Computed values

| Crystal | Space group | System | Theory | Remark | E_form [eV per atom] | experiment |
|---|---|---|---|---|---|---|
| MoZrN2 | P-6m2 | - | r2SCAN+SOC | doubtful: it includes the strain energy of another functional's geometry | -1.0 | - |
| NaLiTa2O6 | R3 | R3 order with 50% unlike pairs | LDA | doubtful: it includes the strain energy of another functional's geometry | -2.8 | - |
| Li3MoO3Br3 | R3 | - | HSE | - | -1.6 | - |
| NiPdAu7 | P-31m | - | GGA-PBEsol | - | 0.0 | - |
| Zr2Pt2GaAl | P-6m2 | - | HSE | doubtful: it includes the strain energy of another functional's geometry | -1.1 | - |
| Zn4PbTe5 | R-3m | - | HSE | doubtful: it includes the strain energy of another functional's geometry | -0.3 | - |
| Ti2TaSn | P42/mmc | - | GGA-PBEsol | - | -0.2 | - |
| Pb2Sn2SeTe3 | C2/m | - | SCAN | doubtful: it includes the strain energy of another functional's geometry | -0.3 | - |
| In3PAs2 | I-4m2 | - | r²SCAN | - | -0.4 | - |
| LuAg5 | C2/m | - | r²SCAN | - | -0.1 | - |
| Ga4Al3As7 | R3 | - | LDA | doubtful: it includes the strain energy of another functional's geometry | -0.4 | - |
| CrRh2Pb | I4/mmm | - | MACE-MPA-0 (machine-learned potential) | - | 0.1 | - |
| Sc2S2Te | Immm | - | rSCAN | doubtful: it includes the strain energy of another functional's geometry | -1.9 | - |
| MnPtSi2 | P21 | - | GGA-PBEsol | - | -0.5 | - |
| MnFeSi2 | P21 | - | PET-OMat-S (machine-learned potential) | - | -0.5 | - |
| MnP-type rhodium monogermanide | - | - | SevenNet-l3i5 (machine-learned potential) | - | -0.6 | formation enthalpy -113.8 kJ/mol, or -0.5897 eV/atom (direct synthesis calorimetry) |
| Hg3TeSe2 | Cmc21 | - | PBEsol+D3 | doubtful: it includes the strain energy of another functional's geometry | -0.1 | - |
| VMnGa | I4mm | - | GGA-PBEsol | - | -0.3 | - |
| Ag3AuCd2Ge2S4Se4 | C2 | - | HSE | - | -0.4 | - |
| Ba2Sc2O5 | P4/mmm | - | LDA | - | -3.5 | - |
| C7H7NO2Te4 | P21/c | - | r2SCAN+rVV10 | doubtful: it includes the strain energy of another functional's geometry | 0.0 | - |
| CdAl2SiO6 | R3 | - | r²SCAN | - | -2.7 | - |
| nickel monogermanide (NiGe) | I4/mmm | - | SCAN | doubtful: it includes the strain energy of another functional's geometry | -0.2 | - |
| Pd3Cu3Sn2 | Pmmm | - | PET-OMat-S (machine-learned potential) | - | -0.3 | - |
| Sn6C5Si5 | P3m1 | - | GGA-PBEsol | - | 0.7 | - |
| Al3B2N3As2 | R3m | - | r²SCAN | - | -0.5 | - |
| Cr3Hf2Ta3C8 | P2/m | - | vdW-DF2 | doubtful: it includes the strain energy of another functional's geometry | -0.3 | - |
| ZrNi8 | I4/mmm | - | PET-OMat-S (machine-learned potential) | - | -0.2 | - |
| Zr3Ru2Cu | P4/mmm | - | r²SCAN | - | -0.5 | - |
| Ta6CuAu | P4/mmm | - | PET-OMAD-S (machine-learned potential) | - | 0.0 | - |
| Ru2TiNiAl4 | P4mm | - | GGA-PBEsol | - | -0.6 | - |
| TiFe2Cd | P4/mmm | - | SevenNet-0 (machine-learned potential) | doubtful: it relaxed to a cell whose proportions differ from the given one's by over 8% | 0.0 | - |